Computed values

| crystal | symmetry | case | functional | remark | result | experiment |
|---|---|---|---|---|---|---|
| InGa₃AlAs₅ | Cm, no. 8 | neutral Ga interstitial, 30-site supercell | DFT-PBE | doubtful | M_tot per cell 0.271 μ_B; maximum spin magnetic moment on a single atom 0.014 μ_B | - |
| diamond cubic Si | Fd-3m | (111) surface, 6.3 Å film, hydrogen-capped | DFT-HSE06 | - | conduction band minimum below the vacuum level 3.21 eV | - |
| PdAu₂In₃ | Cmmm, no. 65 | Ag on the Pd site, 1/6 substitution | DFT-PBEsol | - | a 9.455 Å; unit-cell parameter b 14.47 Å; cell parameter along the c axis 3.727 Å; avg. dopant–NN distance (9 neighbors) 2.938 Å; relative variation of the volume per atom 0.966 % | - |
| CrB-type CaSi | Cmcm | - | DFT (LDA) | - | DOS within ~0.2 eV of EF 0.484 states/eV per atom | - |
| Na₂Au | I4/mcm, no. 140 | (101) facet, d_slab = 8.8 Å | SevenNet-l3i5 (machine-learned potential) | - | specific surface energy 0.15 J m-2 | - |
| HfZrTaVTe8 | P2/m | - | PBE+D3(BJ) | - | volume 26.5 Å^3/atom | - |
| Sc₄Al₃Ru | Im-3m, no. 229 | - | DFT-PBEsol | - | arithmetic mean of the Voigt and Reuss shear moduli 59.00 GPa; Young's modulus E in the Hill approximation 148.0 GPa; highest Γ-point phonon frequency of the simulation cell 378.8 cm⁻¹; mixing enthalpy with respect to Pm-3m ScRu and Pm-3m ScAl -26.93 meV/atom; νH 0.254; polycrystalline longitudinal sound velocity 6.549 km/s | - |
| 4H-SnS2 | P63mc | neutral S vacancy (site 2 of 2), 24-atom cell | PBE+D3(BJ) | - | calculated largest gap near EF 0.541 eV; calculated HOMO-LUMO energy gap ΔEHL 0.541 eV | undoped SnS2 (4-layer polytype, P63mc): band gap 2.22 eV (optical absorption) |
| ordered Hf₀.₅Zr₀.₅O₂ | P2₁, no. 4 | (100) facet, d_slab = 10.1 Å | HSE06@PBE | - | conduction band minimum below the vacuum level 3.06 eV | - |
| Y₂AlSi₂ | C2/m, no. 12 | neutral Al antisite on the Y site, 35-atom supercell, elemental reference states | DFT-r2SCAN | - | E_f 3.19 eV | - |
| Au₉HgSn₂ | C2, no. 5 | - | DFT-r2SCAN | - | DOS within ~0.4 eV of EF 0.283 states/eV per atom | - |
| antimony triselenide | Pnma, no. 62 | freestanding sheet, 2L | PBE+D3(BJ) | - | hole effective mass (harmonic mean over directions) 0.801 m0 | - |
| GeC7 | P-43m | neutral C vacancy (next to 4 C), 32-atom cell | DFT (LDA) | - | mean outward relaxation of the nearest neighbours around the defect 0.049 Å; largest host-atom relaxation distance 0.291 Å | - |
| rhombohedral K₂Sn₂O₃ | - | - | DFT-PBE | - | calculated energy band gap 1.23 eV | - |
| In₃P₂As | Imm2, no. 44 | (010) facet, d_slab = 18.9 Å | revTPSS | - | calculated minimum direct energy gap 0.772 eV | - |
| KAg₂NbS₄ | I-42m, no. 121 | - | DFT-PBE | - | calculated energy band gap 0.91 eV | - |
| VOCl | Pmmn | - | r2SCAN+D3(BJ) | - | total magnetic moment per atom 0.67 Bohr magnetons per atom | - |
| NbWS₂Se₂ | P3m1, no. 156 | P on the Se site (next to 3 Nb), 1/8 substitution | DFT-PBE | doubtful: it includes the strain energy of another functional's geometry | substitution energy 1.47 eV | - |
| LiScS₂ | P3m1, no. 156 | As on the S site (site 6 of 6), 1/18 substitution | DFT-PBE | - | a 4.008 Å; cell parameter along the c axis 19.55 Å; avg. dopant–NN distance (3 neighbors) 2.629 Å; relative variation of the volume per atom -0.030 % | - |
| HfTa2C3 | P-3m1 | neutral Ta vacancy (site 1 of 3), 48-atom cell, from the pure elements | MS2 | doubtful: it includes the strain energy of another functional's geometry | E_f 5.63 eV | - |
| indium monosulfide | C2/m, no. 12 | freestanding sheet, thickness 1 layer | DFT (LDA) | - | conduction band minimum below the vacuum level 4.00 eV | - |
| MgCdSSe | P3m1, no. 156 | (11-20) facet, d_slab = 12.5 Å | RPBE+D3 | - | E_vac − E_VBM 5.86 eV | - |
| SiGe | Pmma | (100) surface, 3.9 Å film, hydrogen-capped | DFT-PBEsol | - | conduction band minimum below the vacuum level 2.89 eV | - |
| ordered Si₁.₅Ge₀.₅C | C2, no. 5 | neutral C antisite on the Ge site, 36-atom supercell, elemental reference states | DFT-PBE | - | E_f -1.63 eV | - |